Simulation summary

Y2H2TeSe in P-3m1, trigonal by r2SCAN meta-GGA => enthalpy of formation -1.46 eV/atom
Tl3Sm2BiSe6 in C2/m by r²SCAN+rVV10 => enthalpy of formation -1.23 eV/atom
full-Heusler Rh2MnSb in Fm-3m by r2SCAN meta-GGA => enthalpy of formation -0.47 eV/atom
Ag2VSe4 in P-42m, tetragonal by r²SCAN+rVV10 => enthalpy of formation -0.31 eV/atom
BaNi4Sb2 in R-3m, rhombohedral by r2SCAN meta-GGA => enthalpy of formation -0.38 eV/atom
NiRuSi2 in P21, monoclinic by r2SCAN meta-GGA => enthalpy of formation -0.59 eV/atom
TlRhF4 in C2/c, monoclinic by r2SCAN meta-GGA => enthalpy of formation -1.90 eV/atom
Li2Mn3SbO8 in C2/m, monoclinic by r²SCAN+U => enthalpy of formation -2.02 eV/atom
delta-ZnAu2(CN)4 by r2SCAN meta-GGA => enthalpy of formation 0.22 eV/atom
CrSnMoO6 in P42nm by r²SCAN+U => enthalpy of formation -2.08 eV/atom
K2Pd3As in R-3m, rhombohedral by r2SCAN meta-GGA => enthalpy of formation -0.34 eV/atom
La2AgAl7 in P4mm, tetragonal by r2SCAN meta-GGA => enthalpy of formation -0.44 eV/atom
LiPbBiBr6 in P-31c, trigonal by r²SCAN+rVV10 => enthalpy of formation -1.08 eV/atom
BaAu6Al in P4/mmm, tetragonal by r2SCAN meta-GGA => enthalpy of formation -0.41 eV/atom
Cu2CoMn3(PO4)6 in P1, triclinic by r²SCAN+U => enthalpy of formation -2.02 eV/atom
La4CuAu2Sb8 in I-42m by r²SCAN+rVV10 => enthalpy of formation -0.90 eV/atom
Ti2Si in I4/mcm, tetragonal by r2SCAN meta-GGA => enthalpy of formation -0.71 eV/atom
Ba7PtAu3 in Cm, monoclinic by r2SCAN meta-GGA => enthalpy of formation -0.59 eV/atom
CaNiSn in C2/m, monoclinic by r2SCAN meta-GGA => enthalpy of formation -0.49 eV/atom
Na3Ce2ZrSe6 in C2/m by r²SCAN+rVV10 => enthalpy of formation -1.78 eV/atom
PaGeO4F in C2/m, monoclinic by r2SCAN meta-GGA => enthalpy of formation -2.99 eV/atom
HfMo2 in P63/mmc, hexagonal by r2SCAN meta-GGA => enthalpy of formation -0.16 eV/atom; vs experiment: HfMo2 (Fd-3m): formation enthalpy -19.2 kJ/mol, or -0.06633 eV/atom (powder, high-temperature direct synthesis calorimetry)
YAcO2Se in P4mm, tetragonal by r2SCAN meta-GGA => enthalpy of formation -3.38 eV/atom
HfFeRhGa in F-43m by r2SCAN meta-GGA => enthalpy of formation -0.55 eV/atom